First-principles data

Compound, Symmetry, Case, Method, Remark, Result, experimental value
Sn5SiGe6, P3m1, -, HSE06 hybrid DFT, -, calculated gap between filled and empty levels 0.000 eV, -
ordered Hf₀.₅Zr₀.₅S₂, C2/m, -, PBE+D3(BJ), -, mean spacing of the layers 5.736 Å, -
Ga₃SeS₂, C2/m, -, PBEsol+D3, -, calculated band gap 1.12 eV, -
ordered Mg₀.₂Cd₀.₈Se₀.₄Te₀.₆ (1 0 0), I4̄m2, 4.5 Å film, r2SCAN meta-GGA, doubtful: it includes the strain energy of another functional's geometry, surface energy 0.28 J/m², -
ordered Hf₀.₅Zr₀.₂₅Ti₀.₂₅O₂, P2, -, MACE-MPA-0 (machine-learned potential), -, volume 13.8 Å³ per atom, -
Sr₂PdPt₃, R3̄m, -, DFT (PBEsol), -, formation energy -0.77 eV per atom, -
GeSiC, P3m1, "neutral missing Si atom (v(Si)) (3-fold site), 24-atom cell, from the pure elements", r2SCAN meta-GGA, doubtful: it includes the strain energy of another functional's geometry, formation energy -1.46 eV, -
rock-salt zirconium monocarbide (0 0 1), Fm3̄m, 4.7 Å film, DFT (PBE), doubtful: it includes the strain energy of another functional's geometry, surface energy 1.63 J/m², ZrC (Fm-3m): mean surface energy = 0.9 J/m²
Al₄GeO₈ (0 0 1), C2/m, 15.1 Å film, PBE0@PBE, -, electron affinity 3.72 eV, -
α-quartz germanium oxide (0001), -, 7.6 Å film, DFT-LDA, -, electron affinity 6.13 eV, -
ScInN2, P4/mmm, "(110) surface, 9.1 Å film", DFT (PBE), -, ionization energy 3.78 eV, -
ordered YSc₂In₀.₅Ga₀.₅N₄, Pm, -, DFT (PBE), doubtful, electron effective mass 0.35 electron masses, -
NaMo3Se3, P63/m, "(0001) surface, 9.0 Å film", vdW-DF-cx, doubtful: it includes the strain energy of another functional's geometry, surface energy 1.23 J/m², -
MnBi₂Se₄, P1̄, "Pb at the Bi position (Pb(Bi)) (7-fold site), 1 in 8", MACE-MPA-0 (machine-learned potential), not the ground state, substitution energy -0.40 eV, -
scandium orthoaluminate (1 0 0), C2/m, 6.2 Å film, DFT (PBEsol), -, calculated smallest direct gap 4.630 eV, -
tantalum monocarbide (112̄0), P6₃mc, 5.1 Å film, DFT (PBE), "doubtful: the average over energy may be far from the value at the Fermi level itself, and can even change the other way", density of states within about 0.2 eV of the Fermi level 0.385 states/eV per atom, -
SnBi₂Se₂Te₂, R3m, "sheet, 1 layer", HSE06 hybrid DFT, doubtful, electron affinity 4.18 eV, -
InScO₃ (112̄0), R3c, 5.5 Å film, DFT (PBE), -, electron affinity 4.52 eV, -
ordered Hf₀.₅Ti₀.₅N, P4/mmm, "neutral missing N atom (v(N)) (next to 4 Hf and 2 Ti), 32-atom cell", r2SCAN meta-GGA, -, density of states within about 0.4 eV of the Fermi level 0.395 states/eV per atom, -
ordered Sn₀.₅Si₀.₅O₂, Cmmm, -, r2SCAN+rVV10, -, calculated widest gap near the Fermi level 2.878 eV; calculated gap between filled and empty levels 2.878 eV, -
NbMoS₂Se₂, P6̄m2, "Sb at the Se position (Sb(Se)), 1 in 8", rev-vdW-DF2, -, density of states within about 0.4 eV of the Fermi level 0.343 states/eV per atom, -
chromium mononitride, I4/mmm, "C at the N position (C(N)), 1 in 16", DFT (PBEsol), -, lattice constant a 2.879 Å; lattice constant c 4.066 Å; mean distance from the doped site to its 6 nearest neighbours 1.989 Å; change in volume per atom -0.251 %, -
Li₄PH (0 0 1), I4₁/a, 6.0 Å film, r2SCAN meta-GGA, -, distance between the film's outermost nuclei 4.575 Å; shortest distance between two atoms 1.816 Å, -
Mn2AlB2 MAB phase, Cmmm, -, SevenNet-0 (machine-learned potential), -, volume 9.1 Å³ per atom, volume = 9.35 Å³/atom (diffraction)